According to GGA-PBEsol, Y2CrAgC [P4/mmm] has an electronic density of states near the Fermi level (within about 0.4 eV) of 0.581 states/eV per atom, a spin polarisation near the Fermi level of -16.00 % and a highest spin moment of any atom of 1.953 μB. According to PET-OMat-S (machine-learned potential), NiSiO3 [C2/c, no. 15] (remark: without LO-TO splitting) has a highest optical phonon frequency at Γ of 1005 1/cm. At the BEEF-vdW level, germanium replacing aluminum (site 2 of 3) in Ba7Al10 [R-3m, no. 166] (1 in 20) (remark: doubtful: it includes the strain energy of another functional's geometry) shows an energy of substitution of -0.60 eV. At the GGA-PBEsol level, the (11-20) surface plane of SrNiCu2 [R3m, no. 160] (6.2 Å film) shows a surface formation energy of 1.25 J/m2. At the PET-MAD-S 1.6 (machine-learned potential) level, Ta3Mo2 [I4/mmm] shows a min. optical phonon freq. at Γ (imag. as negative) of 82.49 1/cm. As measured, undoped WMoS4 (alloy, P63/mmc) has a band gap of 1.4 eV (photoluminescence at ambient conditions). At the HSE12 level, Te substituting for S (next to 3 Mo) in WMoS4 [P-6m2] (1 in 16) shows a calculated widest band gap in the vicinity of the Fermi level of 1.592 eV and a calculated electronic gap between occupied and empty levels of 1.592 eV. According to r²SCAN, a slab cut parallel to the (110) plane of Cs2Ga2As2O (about 8 Å thick (on the ordered crystal's own axes), with K for the outermost Cs) has an electron affinity χ of 2.02 eV. According to r²SCAN, a neutral germanium-site vacancy (site 4 of 8) in SnGe2 [Pmm2, no. 25] (24-atom cell) has an electronic density of states near the Fermi level (within about 0.4 eV) of 0.233 states/eV per atom.